When Lu2BeP2S (P-6m2) is calculated with DFT (r2SCAN), the density is 5.313 g/cm³, the mean distance to the nearest neighbour is 2.358 Å, the lattice constant a is 4.027 Å, the lattice constant c is 10.08 Å and the mean distance from the Lu site to its 6 nearest neighbours is 2.795 Å.

When wurtzite ZnS (P63mc) is calculated with GW (G₀W₀@PBE), the calculated smallest direct gap is 3.446 eV. In experiments on ZnS (P63mc), the band gap is 3.91 eV (2H, 2 K, gap at Gamma).

When cubic V3Si (in the unit cell of V3Ge) is calculated with MS2 (remark: doubtful: the average over energy may be far from the value at the Fermi level itself, and can even change the other way), the density of states within about 0.2 eV of the Fermi level is 1.514 states/eV per atom.

We ran DFT (PBEsol) on the titanium molybdenum nitride TiMoN (P21/c) and found that its energy of formation is -1.0 eV per atom.

We ran hybrid DFT (HSE06) on the calcium titanium ruthenium oxide Ca2TiRuO6 (I4/m) and found that its largest spin moment on one atom is 1.177 μB.

When hexagonal-diamond Ge (P63/mmc) is calculated with GFN1-xTB (tight binding) (remark: without LO-TO splitting), the top optical phonon is 230 cm⁻¹. As measured, Ge (P63/mmc) has a highest zone-centre phonon of 299 cm⁻¹ (4-layer polytype, powder, Raman).

We ran PET-OMAD-S (machine-learned potential) on MgCdTe2 (P4/mmm) (-1.5% uniaxial strain along [001], other dimensions held) and found that its energy relative to the unstrained cell is 2.161 meV/atom and its uniaxial stress, positive in tension is -1.811 GPa.

We ran DFT (PBEsol) on Ga3NPAs (P3m1) and found that its density is 5.087 g/cm³, its mean distance to the nearest neighbour is 2.170 Å, its lattice constant a is 3.688 Å, its lattice constant c is 9.119 Å and its mean distance from the Ga site to its first shell of neighbours is 2.241 Å.

We ran CHGNet 0.3.0 (machine-learned potential) on Gd2RuMnO6 (Fm-3m) and found that its lowest optical phonon at the zone centre (negative if imaginary) is -314.6 cm⁻¹.

We ran PW91 on CdCl2 (Pnnm) and found that its volume is 26 Å³ per atom. In experiments on CdCl2 (R-3m), the volume is 24.94 Å³/atom (diffraction).

When rock-salt SrSe (Fm-3m) (at 8 GPa) is calculated with PET-MAD-S 1.6+D3(BJ) (machine-learned potential), the volume is 26 Å³ per atom. When SrSe (Fm-3m) at ambient pressure is measured, the volume is 30.23 Å³/atom (diffraction).

We ran MS2 on Pt3S2Se4 (Cm) and found that its density of states within about 0.2 eV of the Fermi level is 0.114 states/eV per atom.

We ran DFT (PBE) on the sodium tantalum niobium oxide Na2TaNbO6 (P4/m) (remark: doubtful) and found that its hole mass (harmonic mean over directions) is 1.762 m_e.

We ran PBE+U on Cu2SbNi3O8 (P63mc) and found that its energy of formation is -1.2 eV per atom.

When the tantalum carbide Ta5C6 (P63/mcm) is calculated with DFT (PBE), the density is 12.31 g/cm³, the mean distance to the nearest neighbour is 2.209 Å, the lattice constant a is 5.483 Å, the lattice constant c is 10.12 Å and the mean distance from the C site to its 5 nearest neighbours is 2.214 Å.

When the barium scandium tantalum oxide Ba2ScTaO6 (P4/mmm) is calculated with DFT (PBE) (remark: doubtful), the hole mass (harmonic mean over directions) is 1.669 m_e.

We ran rigid-ion Morse (force field) on Mg2Zn5O7 (Cm) and found that its volume is 12 Å³ per atom.

We ran DFT (PBEsol) on ZnP2O6 (Cc) (biaxial ε_∥ = +2%, (001) plane) and found that its volume is 14 Å³ per atom. In the lab, unstrained ZnP2O6 (Cc) shows a volume of 13.17 Å³/atom (293 K, diffraction).

When Hf4MoN5 (R-3m) is calculated with DFT (PBEsol) (remark: doubtful), the energy of formation is -1.6 eV per atom.

When the Pd-Pt-Ni compound PdPtNi2 (P4mm) (in the unit cell of CoPtNi2) is calculated with WC, the density of states within about 0.2 eV of the Fermi level is 1.373 states/eV per atom, the mean Fermi velocity is 2.791 10⁵ m/s, the spin polarisation near the Fermi level is -53.39 % and the largest spin moment on one atom is 0.789 μB.

When Al2SeS (P3m1) is calculated with PBE+D3(BJ), the density is 2.992 g/cm³, the mean distance to the nearest neighbour is 2.382 Å, the lattice constant a is 3.637 Å, the lattice constant c is 31.97 Å and the mean distance from the Al site to its 4 nearest neighbours is 2.428 Å.

When GaBP2 (I212121) is calculated with PET-OMat-S (machine-learned potential), the longitudinal speed of sound in a polycrystal is 7.539 km/s, the transverse speed of sound in a polycrystal is 4.592 km/s and the elastic Debye temperature is 602.5 K.

When the potassium manganese vanadium oxide K2MnV2O7 (P-421m) is calculated with PBE+U, the volume is 18 Å³ per atom.

We ran DFT (PBE) on the Cu-Ag-Sn compound Cu3Ag3Sn2 (P4mm) (biaxial ε_∥ = -1.5%, (001) plane) (remark: doubtful) and found that its energy relative to the unstrained cell is 1.662 meV/atom.

When the W-Mo compound WMo2 (Fmmm) (biaxial ε_∥ = +2%, (100) plane) is calculated with DFT (PBE), the calculated band gap is 0.0 eV.

When a two-dimensional structure of Ga2SeS is calculated with DFT (PBE) (remark: doubtful), the ionization potential is 5.9 eV.

We ran DFT (r2SCAN) on HfSiC2 (P3m1) and found that its hole mass (harmonic mean over directions) is 0.909 m_e, its shear modulus (Hill average) is 57.24 GPa, its Young's modulus (Hill average) is 154.8 GPa, its elastic constant C11 is 303.8 GPa and its elastic constant C12 is 97.73 GPa.

When the titanium oxide TiO2 (P42/mnm) (in the unit cell of SnO2) is calculated with hybrid DFT (HSE06), the calculated band gap is 2.8 eV. Measurements on unstrained TiO2 (rutile, P42/mnm) find a band gap of 3.0 eV.

When BeHgZn2Te4 (C2) (+2.4% biaxial strain in the (001) plane, other dimensions held) is calculated with DFT (PBEsol), the hole mass (harmonic mean over directions) is 0.158 m_e, the energy relative to the unstrained cell is 10.98 meV/atom and the mean in-plane stress, positive in tension is 2.559 GPa.

When Ga3PAs2 (Cm) (-2.4% uniaxial strain along [001]) is calculated with DFT (PBE), the longest distance from Ga to its first shell of neighbours is 2.488 Å and the mean transverse strain is 0.648 %.

We ran DFT (PBEsol) on GeGa2Te4 (I-4m2) (on the lattice of GeSb2Te4) and found that its mean distance to the nearest neighbour is 2.870 Å and its mean distance from the Ga site to its 6 nearest neighbours is 2.957 Å.

When the Ni-Zr compound NiZr (Pm-3m) is calculated with DFT (PBEsol), the energy of formation is -0.4 eV per atom. In experiments on NiZr (Cmcm), the formation enthalpy is -97.1 kJ/mol (powder, calorimetry).